Ti2Pb2P3F3 (No. 10), phosphorus-site silicon (SiP) (site 1 of 2), 1 in 9
functional: GGA-PBEsol
remark: doubtful
D(E) averaged from about 0.4 eV below to about 0.4 eV above E_F: 0.449 states/eV per atom

NbTaHfC3 (No. 107), niobium-site titanium (TiNb), 1 in 5
functional: MS2
remark: doubtful: it includes the strain energy of another functional's geometry
energy of substitution: -0.94 eV

B1 MgO(001) surface, 8.5 Å film
functional: DFT-LDA
valence band maximum below the vacuum level: 5.35 eV
expt.: MgO (Fm-3m): ionisation energy = 6.7 eV (MIES)

tetragonal GaAgS2
functional: DFT-LDA
theoretical minimum direct band gap: 0.617 eV
expt.: band gap = 2.75 eV (298 K)

SnCuO2 (No. 99), nanosheet, 1 layer
functional: optB86b-vdW
remark: doubtful: the k-mesh, or the interpolation on it, may be too coarse
D(E) averaged from about 0.2 eV below to about 0.2 eV above E_F: 0.289 states/eV per atom

B2NAs (No. 6), neutral arsenic monovacancy (VAs) (site 1 of 3), 24-atom cell
functional: GGA-PBEsol
mean radial shift ⟨Δr⟩ of the defect's first neighbours (negative if inward): -0.310 Å
largest displacement of a host atom: 0.587 Å

Nb6TaP7 (No. 187), neutral niobium monovacancy (VNb) (site 2 of 3), 42-atom cell, from the pure elements
functional: GGA-PBE
remark: doubtful
energy of formation: 4.55 eV

WSeTe, neutral Te vacancy in a sheet, 36-atom cell
functional: GGA-PBE
remark: doubtful
E_vac − E_CBM: 4.22 eV

Sc2ZnS4 thiospinel
functional: mBJ
directionally averaged hole effective mass (harmonic mean): 0.605 m_e

SnZnAsSb (No. 160)
functional: PET-MAD-S 1.6 (machine-learned potential)
K_0: 47 GPa

CdMgS2(11-20) surface (No. 156), 8.2 Å film
functional: GGA-PBE
theoretical minimum direct band gap: 2.469 eV

GeSe2 (No. 164)
functional: SCAN
theoretical E_gap: 0.00 eV
expt.: GeSe2 (P21/c): band gap = 2.74 eV (at an unstated temperature)

InGaS2 (P3m1), sheet, 1 layer
functional: PBE+D3(BJ)
average nearest-neighbor distance ⟨d_NN⟩: 2.444 Å
separation of the outermost nuclei along the surface normal: 4.950 Å
unit-cell parameter a: 3.721 Å

Al2In3As2P3 (No. 8)
functional: GGA-PBE
directionally averaged hole effective mass (harmonic mean): 0.400 m_e
enthalpy of mixing ΔH_mix from the Imm2 end members In3Al2As5 and In3Al2P5: 6.774 meV per atom

NiFeB, (010) slab, about 8 Å thick ({100} on the underlying tetragonal axes), with Mn for the outermost Fe
functional: GGA-PBEsol
magnetic moment per atom: 0.91 μ_B/atom

cubic perovskite MoBaO3 (No. 221), oxygen-site nitrogen (NO), 16.7% N
functional: r2SCAN meta-GGA
unit-cell parameter a: 4.041 Å
average of the 2 shortest interatomic distances from the doping site: 1.925 Å
relative change in volume per atom: -0.085 %

TiZrPTe2 (R3m)
functional: PBE+D2
theoretical E_gap: 0.00 eV

Ga2InP2Sb(11-20) surface (No. 156), 4.1 Å film
functional: PET-OMAD-S (machine-learned potential)
specific surface energy: 0.43 J m-2

CdI2-type HfS2, nanosheet, 2 layers
functional: r2SCAN meta-GGA
theoretical E_gap: 1.47 eV
expt.: bulk HfS2 (1T octahedral layered, P-3m1): band gap = 1.96 eV

A15 CoV3, neutral antisite vanadium on the cobalt sublattice, 32-atom cell
functional: GGA-PBEsol
D(E) averaged from about 0.4 eV below to about 0.4 eV above E_F: 0.979 states/eV per atom

RuHfSr2O6 (No. 12)
functional: GGA-PBE
D(E) averaged from about 0.4 eV below to about 0.4 eV above E_F: 0.292 states/eV per atom
spin polarisation in the vicinity of the Fermi level: -76.91 %
highest spin magnetic moment among all atomic sites: 1.086 Bohr magnetons

TiZr2Se6, nanosheet
functional: RPBE
theoretical E_gap: 0.28 eV

AlScN2(11-20) surface (No. 156), 5.0 Å film
functional: vdW-DF-C09
valence band maximum below the vacuum level: 4.24 eV

TiZrHf2O8 (No. 6)
functional: GGA-PBE
unit-cell parameter a: 5.410 Å
b-axis length: 3.455 Å
length of lattice vector c: 7.624 Å

Ni2GeSi(010) surface (No. 26), 5.7 Å film
functional: DFT-LDA
E_vac − E_F: 4.49 eV

Sn2GeSi, (010) film, about 8 Å thick (on the ordered crystal's own axes), with C for the outermost Ge
functional: DFT-LDA
E_vac − E_F: 4.40 eV

TiSrO3 (No. 99), neutral oxygen monovacancy (VO) (4-fold site), 40-atom cell, from the pure elements
functional: PW91
remark: doubtful: it includes the strain energy of another functional's geometry
energy of formation: 5.08 eV

Li4SrP2 (R-3m), (10-10) surface, 6.1 Å film
functional: GGA-PBEsol
specific surface energy: 1.05 J m-2

Bi4Sb3As (R3m)
functional: PET-OMAD-S (machine-learned potential)
E_f: 0.00 eV/atom

L11 PtCu (R-3m)
functional: GGA-PBEsol
D(E) averaged from about 0.4 eV below to about 0.4 eV above E_F: 0.515 states/eV per atom

GaAl2P3 (No. 36)
functional: GW (G0W0@PBEsol)
theoretical E_gap: 2.39 eV

InSb-I(110) surface, 9.2 Å film
functional: r2SCAN meta-GGA
specific surface energy: 0.44 J m-2